Simulation summary

Q: What does HSE06@PBE give for alpha-quartz SiO₂ in P3₁21 (at 2 GPa)?
A: The theoretical minimum vertical band gap is 8.106 eV.
In experiments on SiO2 (P42/mnm) at ambient pressure, the optical gap is 8.75 eV (single crystal, 290 K, optical absorption threshold).

Task: estimate the HSE06@PBE result for La₂O₂Te in I4/mmm ((001) in-plane biaxial strain of +1.5%).
Answer: theoretical minimum vertical band gap 3.333 eV